First-principles data

L12 LuPd₃ by DFT-LDA → average volume per atom 15.7 Å³/atom; vs measured: volume 16.43 Å³/atom (diffraction)
Al₃AsP₂ (P3m1) by GFN1-xTB (tight binding) → average volume per atom 21.5 Å³/atom
wurtzite magnesium selenide (P6₃mc), at 6 GPa by DFT (PBE) → average volume per atom 24.6 Å³/atom
delafossite CuInO₂ by DFT (PBEsol) (remark: doubtful) → linear expansion coefficient α∥c at room temperature 2.285 10⁻⁶/K
zirconia (ZrO₂) (P4₂/nmc) by mBJ (remark: doubtful) → hole conductivity effective mass (directional harmonic mean) 1.512 m_0
wurtzite ZnS (P63mc) by DFT (PBEsol) (remark: without LO-TO splitting) → top zone-centre optical mode 338 1/cm; vs measured: ZnS (F-43m): highest zone-centre phonon 276.9 cm⁻¹ (inelastic neutron scattering at room temperature)
delafossite copper aluminum oxide (R3̄m) by DFT-LDA → average volume per atom 9.6 Å³/atom; vs measured: volume 10.04 Å³/atom (diffraction)
TaW₃ (Cmmm) by EAM (force field) → G_VRH 128.2 GPa, E_VRH 333.2 GPa, Poisson's ratio (Voigt–Reuss–Hill average) 0.299, longitudinal sound velocity vl (polycrystalline) 4.897 km s⁻¹, vt (polycrystal) 2.621 km s⁻¹, θD^el 343.8 K